Simulation summary

| Compound | Space group | Case | Functional | Remark | Result | expt. |
|---|---|---|---|---|---|---|
| HfPtSi | F-43m, No. 216 | - | PET-MAD-S 1.6+D3(BJ) (machine-learned potential) | - | average volume per atom 18.4 Å³/atom | HfPtSi (Pnma): volume 15.91 Å³/atom (diffraction) |
| Ba2TiSnO6 | C2/m | on the lattice of Ba2PbSnO6 | PBEsol | without LO-TO splitting | highest-frequency Γ mode without LO–TO splitting 614 1/cm | - |
| WCu<sub>3</sub> | P6<sub>3</sub>/mmc, No. 194 | fixed WIr<sub>3</sub> cell | r2SCAN | - | electronic density of states near the Fermi level (within about 0.2 eV) 0.766 states/eV per atom | - |
| Cd<sub>4</sub>LaY | F-43m, No. 216 | fixed Mg<sub>4</sub>LaY cell | r2SCAN | - | electron-phonon resistivity at 300 K 68.8 micro-ohm cm | - |